With WC, we obtain for NiCo2Ti in P4/mmm, no. 123 a computed band gap of 0.0 eV.

Calculations on ordered Bi2Se0.5Te2.5 in C2/m, no. 12 with HSEsol yield a computed band gap of 0.6 eV.

Calculations on AlB2P2As in I-4m2 (+1% biaxial strain in the (001) plane) with HSEsol yield a computed band gap of 1.3 eV.

Calculations on Zn4S3Se in Cm with HSE06 yield a computed band gap of 3.0 eV.

With HSE06, we obtain for In4SbAs5 in Imm2 a computed band gap of 0.4 eV.

Calculations on CsRbCa2Bi2 in P4mm with HSE06 yield a computed band gap of 1.4 eV.

Calculations on AlGaHgSeTe3 in P1, no. 1 with PBEsol yield a computed band gap of 1.1 eV.

Calculations on CuNiLaSi2 in I-4m2, no. 119 (on the lattice of ZrNiCuSi2) with HSE06 yield a computed band gap of 0.0 eV.

Calculations on Cu3AsTe2Se2 in C2, no. 5 (+1% uniaxial strain along [001]) with HSEsol+SOC yield a computed band gap of 0.0 eV.

With PBEsol, we obtain for ZrCuAuZn in F-43m a computed band gap of 0.0 eV.

With HSE06, we obtain for Ra2LaSbO6 in R-3 (+1.5% uniaxial strain along [11-20], other dimensions held) a computed band gap of 5.4 eV.

Calculations on CaLaNi2As2 in P-3m1 with optB86b-vdW yield a computed band gap of 0.0 eV.

Experiment gives Mg2GeO4 (spinel, Fd-3m) an optical gap of 5.1 eV (film, spectroscopic ellipsometry). With r2SCAN, we obtain for Mg2GeO4 in Imma, no. 74 (on the lattice of Mg2SiO4) a computed band gap of 4.2 eV.

With HISS, we obtain for AgPt in P63/mmc, no. 194 a computed band gap of 0.0 eV.

With OFR2, we obtain for Zn3HgSTe3 in R3m, no. 160 (on the lattice of HgCd3STe3) a computed band gap of 0.0 eV.

In the lab, HfS2 (P-3m1) shows a band gap of 2.02 eV (300 K, transmittance and thermoreflectance). Calculations on HfS2 in R-3m, no. 166 with evGW0@PBEsol (remark: doubtful: the step to a band edge, which was taken from another method's bands, may not hold here) yield a computed band gap of 2.0 eV.

Calculations on AuCu5 in P2/m, no. 10 with HSE06 yield a computed band gap of 0.0 eV.

Calculations on SnScSbTe4 in R3m, no. 160 (+1% uniaxial strain along [0001]) with HSE06 yield a computed band gap of 0.7 eV.

Calculations on AgCsPo in P4/nmm, no. 129 (+3% biaxial strain in the (001) plane, other dimensions held) with HSE06 yield a computed band gap of 1.0 eV.

With revM06, we obtain for Bi2AgBa2Li in P-6m2, no. 187 a computed band gap of 1.7 eV.

With HSE06, we obtain for CaGe2Zn2 in I4/mmm, no. 139 (on the lattice of CaCu2Zn2) a computed band gap of 0.0 eV.

Calculations on Ti2FeIr2PdAl2 in P-4m2 (+2% biaxial strain in the (001) plane, other dimensions held) with HSE12s yield a computed band gap of 0.0 eV.

With PBEsol, we obtain for LuIr4Au in F-43m a computed band gap of 0.0 eV.

With rMS-RPBEl, we obtain for AuPt2Ca3 in P4/mmm, no. 123 a computed band gap of 0.0 eV.